Computed values

[DFT (r2SCAN)] TaWN2 in P3m1: D(E) averaged from about 0.2 eV below to about 0.2 eV above E_F = 0.741 states/eV per atom, mean Fermi speed = 2.751 10⁵ m/s
[SCC-DFTB (tight binding)] silver, (001) surface plane, 12.0 Å thick layer: D(E) averaged from about 0.2 eV below to about 0.2 eV above E_F = 0.321 states/eV per atom
[DFT-LDA] TaW in Cmmm, (010) surface plane, 11.5 Å thick layer: D(E) averaged from about 0.2 eV below to about 0.2 eV above E_F = 0.824 states/eV per atom
[DFT (PBE)] palladium: D(E) averaged from about 0.2 eV below to about 0.2 eV above E_F = 2.230 states/eV per atom, mean Fermi speed = 2.753 10⁵ m/s
[DFT (PBEsol)] molybdenum, (001) surface plane, 7.8 Å thick layer: D(E) averaged from about 0.2 eV below to about 0.2 eV above E_F = 1.366 states/eV per atom
[DFT (PBE)] orthorhombic nickel germanide, (100) surface plane, 5.3 Å thick layer: D(E) averaged from about 0.2 eV below to about 0.2 eV above E_F = 0.628 states/eV per atom
[DFT (PBEsol)] ZrN in P63/mmc, (10-10) surface, 8.2 Å film (remark: doubtful): D(E) averaged from about 0.2 eV below to about 0.2 eV above E_F = 0.358 states/eV per atom
[DFT (r2SCAN)] Au3AgIn in P3m1, (11-20) surface plane, 9.2 Å thick layer: D(E) averaged from about 0.2 eV below to about 0.2 eV above E_F = 0.332 states/eV per atom
[DFT (PBE)] Fe3Si in Fm-3m, (110) surface, 4.0 Å film: D(E) averaged from about 0.2 eV below to about 0.2 eV above E_F = 1.089 states/eV per atom, electron spin polarization in an energy window around E_F = -57.27 %, largest single-site spin moment (m_max) = 2.674 μ_B
[DFT-LDA] Nb2CO in P-6m2, (11-20) surface plane, 4.5 Å thick layer: D(E) averaged from about 0.2 eV below to about 0.2 eV above E_F = 0.841 states/eV per atom
[optB88-vdW] HfSeTe in P3m1, sheet, 1 layer: D(E) averaged from about 0.2 eV below to about 0.2 eV above E_F = 0.158 states/eV per atom
[PBEsol+D3(BJ)] InGaNSb in R3m: D(E) averaged from about 0.2 eV below to about 0.2 eV above E_F = 0.240 states/eV per atom
[r2SCAN+rVV10] B2 WMo, (110) surface plane, 17.8 Å thick layer: D(E) averaged from about 0.2 eV below to about 0.2 eV above E_F = 0.581 states/eV per atom
[DFT (PBE)] NiCu6 in C2/m, (001) surface plane, 7.6 Å thick layer: D(E) averaged from about 0.2 eV below to about 0.2 eV above E_F = 0.453 states/eV per atom
[DFT (PBEsol)] Ga13C2, (0001) film, roughly 12 angstroms thick: D(E) averaged from about 0.2 eV below to about 0.2 eV above E_F = 0.243 states/eV per atom
[PBE+D3(BJ)] alpha-gold monoselenide: D(E) averaged from about 0.2 eV below to about 0.2 eV above E_F = 0.172 states/eV per atom
[DFT (PBEsol)] NaTl-type LiCd, (111) surface plane, 11.6 Å thick layer: D(E) averaged from about 0.2 eV below to about 0.2 eV above E_F = 0.405 states/eV per atom
[DFT (PBEsol)] indium in P63/mmc, (0001) surface plane, 13.6 Å thick layer (remark: doubtful): D(E) averaged from about 0.2 eV below to about 0.2 eV above E_F = 0.542 states/eV per atom
[DFT-LDA] nickel phosphorus trisulfide in C2/m (remark: not the ground state): D(E) averaged from about 0.2 eV below to about 0.2 eV above E_F = 0.620 states/eV per atom, electron spin polarization in an energy window around E_F = 3.86 %, largest single-site spin moment (m_max) = 0.880 μ_B; vs expt.: ordered moment 1.05 μB (monoclinic layered honeycomb, for Ni, quoted from earlier experiment)
[PBE+D3(BJ)] NbWS4 in Pmmn, sheet, 1 layer: D(E) averaged from about 0.2 eV below to about 0.2 eV above E_F = 0.457 states/eV per atom
[revPBE] CoNiSi2 in P21, (001) surface plane, 8.9 Å thick layer: D(E) averaged from about 0.2 eV below to about 0.2 eV above E_F = 0.503 states/eV per atom
[DFT-LDA] Ni2GeSi in P21: D(E) averaged from about 0.2 eV below to about 0.2 eV above E_F = 0.372 states/eV per atom
[DFT (PBEsol)] AgPbSn in Fmmm, (110) surface plane, 7.4 Å thick layer (remark: doubtful: the k-mesh, or the interpolation on it, may be too coarse): D(E) averaged from about 0.2 eV below to about 0.2 eV above E_F = 0.550 states/eV per atom
[DFT (PBEsol)] AlB2-type CaGa2 in P6/mmm, (11-20) surface plane, 8.6 Å thick layer: D(E) averaged from about 0.2 eV below to about 0.2 eV above E_F = 0.825 states/eV per atom
[r2SCAN+rVV10] LaCuSb2 in P4/nmm, (100) surface, 8.7 Å film: D(E) averaged from about 0.2 eV below to about 0.2 eV above E_F = 0.340 states/eV per atom
[AM05] L10 PtFe in P4/mmm: D(E) averaged from about 0.2 eV below to about 0.2 eV above E_F = 0.653 states/eV per atom, mean Fermi speed = 5.121 10⁵ m/s, electron spin polarization in an energy window around E_F = -38.88 %, largest single-site spin moment (m_max) = 2.907 μ_B; vs expt.: ordered moment 2.8 μB (for Fe, by neutron diffraction, on a bulk sample)
[DFT (PBE)] aluminum, (311) film, about 11 Å thick, with titanium in place of the outermost aluminum (remark: doubtful): D(E) averaged from about 0.2 eV below to about 0.2 eV above E_F = 0.890 states/eV per atom
[PBE+D3(BJ)] SnCuO2 in P4mm, sheet, 2 layers: D(E) averaged from about 0.2 eV below to about 0.2 eV above E_F = 0.280 states/eV per atom
[WC] B2 CoFe in Pm-3m, (110) surface plane, 6.0 Å thick layer: D(E) averaged from about 0.2 eV below to about 0.2 eV above E_F = 0.751 states/eV per atom, electron spin polarization in an energy window around E_F = -58.55 %, largest single-site spin moment (m_max) = 2.904 μ_B
[rev-vdW-DF2] TaNbC in P3m1, (11-20) surface, 6.2 Å film: D(E) averaged from about 0.2 eV below to about 0.2 eV above E_F = 0.931 states/eV per atom
[optB88-vdW] barium monosilicide in Cmcm: D(E) averaged from about 0.2 eV below to about 0.2 eV above E_F = 0.315 states/eV per atom
[PW91] AuSn3 in P4/mmm (remark: doubtful): D(E) averaged from about 0.2 eV below to about 0.2 eV above E_F = 0.526 states/eV per atom, mean Fermi speed = 9.537 10⁵ m/s